hexagonal TaWS4 in #187 by rev-vdW-DF2 => volume 18.6 Å^3/atom
Sc3AlGe in Pm-3m by PBE => volume 25.2 Å^3/atom
cubic ordered Mg2Sn0.5Si0.5O4 in #216, -1.6% biaxial strain in the (001) plane by rigid-ion Morse (force field) => volume 10.6 Å^3/atom
cubic Sn2Ir in #225, at 3 GPa by LDA => volume 20.5 Å^3/atom [observed: Sn2Ir (Fm-3m) at ambient pressure: volume = 21.22 Å³/atom (diffraction)]